Simulation summary

When trigonal ZrSn2Se4Te2 (P3m1) is calculated with r2SCAN+rVV10+SOC, the atomic volume is 28.0 A^3/atom.
When orthorhombic K2InGaH4 (Amm2) is calculated with PBEsol (remark: doubtful), the average electronic part of the relative permittivity is 6.114 and the polarization-averaged long-wavelength refractive index is 2.473.
Measurements on Ba3Mn2O8 (R-3m) find a volume of 15.53 Å³/atom (295 K, diffraction). We ran MS0 on Ba3Mn2O8 (R-3m) and found that its atomic volume is 15.8 A^3/atom.
When rhombohedral In5GaNP4As (R3) is calculated with PBEsol, the B_0 is 74 GPa.
We ran r²SCAN on tetragonal Sc2MnAuC (P4/mmm) (remark: not the ground state; without LO-TO splitting) and found that its top zone-centre optical mode is 646 cm-1.
We ran PBEsol on tetragonal PbB2S4 (I422) and found that its B_0 is 52 GPa.
We ran HSE06 on tetragonal CsSrH2F (P4/mmm) (1.5 GPa) and found that its lowest zone-centre optic mode frequency (negative when imaginary) is 51.19 cm-1.
When Sc2RuNi (P4/mmm) (at 5 GPa) is calculated with r²SCAN, the a-axis length is 3.165 angstrom, the lattice parameter c is 6.152 angstrom, the mass density is 6.729 g/cc, the nearest-neighbor distance averaged over all atoms is 2.714 angstrom, the smallest first-neighbour distance of nickel is 2.718 angstrom and the distance from Ni to its farthest first-shell neighbor is 2.718 angstrom.
When orthorhombic Rb2SiP2 (Ibam) is calculated with PBEsol (remark: without LO-TO splitting), the top zone-centre optical mode is 477 cm-1.
We ran Stillinger-Weber (force field) on hexagonal zinc telluride (P6_3mc) (4 GPa) and found that its lowest zone-centre optic mode frequency (negative when imaginary) is 31.42 cm-1.
When monoclinic TlHfS2Cl (P2_1/m) is calculated with LDA (remark: doubtful), the CBM effective mass is 0.82 m0.
We ran HSE06 on Ca3SnS4 (Pmmm) (on the lattice of Ca3GeS4) and found that its calculated band gap is 0.39 eV.
Experiment gives In0.5Ga0.5As (alloy, F-43m) a band gap of 0.72 eV (polycrystal, 300 K, direct, n = 5e16 to 2.5e18 cm-3, photoconductivity). We ran HSE03 on rhombohedral ordered In0.5Ga0.5As (R3m) and found that its calculated min. direct gap is 0.340 eV.
When AuCaBi (F-43m) is calculated with MACE-MPA-0 (machine-learned potential), the formation energy from the elements is -0.71 eV atom⁻¹.
When CuAl (Pmmn) is calculated with SCAN, the mean density of states in a window of roughly ±0.4 eV centred on E_F is 0.249 states/eV per atom.
When rhombohedral CaCdSe2 (R-3m) is calculated with HSE06, the calculated band gap is 2.53 eV.
When Pt2Si (Fm-3m) is calculated with TM, the mean density of states in a window of roughly ±0.2 eV centred on E_F is 0.566 states/eV per atom and the average Fermi velocity is 4.997 10⁵ m/s.
When tetragonal CaMg2Ga4 (I4/mmm) is calculated with WC, the mean density of states in a window of roughly ±0.2 eV centred on E_F is 0.465 states/eV per atom.
When tetragonal ordered Mg0.5Hg0.5Te (P-4m2) is calculated with vdW-DF3-opt1, the atomic volume is 34.3 A^3/atom.
When tetragonal TiPtNiZn (I-4m2) (uniaxial [100] strain of -2.25%, laterally clamped) is calculated with PBEsol (remark: without LO-TO splitting), the top zone-centre optical mode is 294 cm-1.
When trigonal MgPb2Se3 (P-3m1) is calculated with r²SCAN, the harmonic mean of the directional hole effective masses is 0.206 m0.
When cubic CaGa3 (Pm-3m) is calculated with MACE-MPA-0 (machine-learned potential), the formation energy from the elements is -0.33 eV atom⁻¹.
We ran LDA on tetragonal B2NP (P-4m2) and found that its polycrystalline transverse sound velocity is 8.253 km/s and its Θ_D (elastic) is 1326 K.
We ran PBEsol+SOC on NiSn (Pm-3m) and found that its mean density of states in a window of roughly ±0.2 eV centred on E_F is 0.570 states/eV per atom.